ordered Ta0.5Nb0.5B in Amm2, applied [001]–[100] shear of +2.25% / GGA-PBE / DOS within ~0.2 eV of E_F 0.220 states/eV per atom / average Fermi velocity 6.077 10⁵ m/s
2H delafossite GaCuO2 / mBJ / calculated band-gap energy 1.36 eV [expt.: GaCuO2 (delafossite): optical gap 3.6 eV (direct absorption edge)]
Bi2Mg2Ba in P-3m1 / SevenNet-l3i5 (machine-learned potential) / bulk modulus B_0 32 GPa
RuHfSr2O6 in I4/m, ε_biax = +2% in the (100) plane / GGA-PBE / magnetic moment 0.20 μB per atom
NiTi in P21/m, -1.5% biaxial strain in the (010) plane / MEAM (force field) (remark: doubtful: it relaxed to a cell whose proportions differ from the given one's by over 8%) / lowest Γ-point phonon frequency excluding acoustic modes (imaginary reported as negative) 199.2 cm⁻¹
Ta2Nb3P5 in Amm2 / PET-OMAD-S (machine-learned potential) / E_f -1.07 eV per atom
B2 FeCo, ε_biax = +2% in the (001) plane / GGA-PBE / spin polarisation near the Fermi level -56.45 % / largest single-site spin moment (m_max) 2.791 μ_B / E_strain 7.747 meV atom⁻¹ / mean in-plane normal stress in the tension-positive convention 5.345 GPa [expt.: unstrained FeCo (Pm-3m): ordered moment 2.9 μB (for Fe)]
SnZrPb2O6 in P4mm / r²SCAN / calculated band-gap energy 2.78 eV
Sn3ZrS8 in P-3m1 / LDA / electron band mass 0.51 m₀
YRh2 in Fd-3m, -2.25% biaxial strain in the (001) plane / CHGNet 0.3.0 (machine-learned potential) / E_strain 9.186 meV atom⁻¹ / mean in-plane normal stress in the tension-positive convention -3.777 GPa
ordered Cd0.25Zn0.75S in Amm2 / HSE06@PBE / calculated band-gap energy 2.93 eV [expt.: Cd0.25Zn0.75S (alloy, P63mc): band gap 3.2 eV (film, optical absorption)]
ordered Ge0.5Si2.5N4 in I-4, under uniaxial strain of +1.5% in the [110] direction, other dimensions fixed / HSE06@PBE / calculated direct band gap 5.345 eV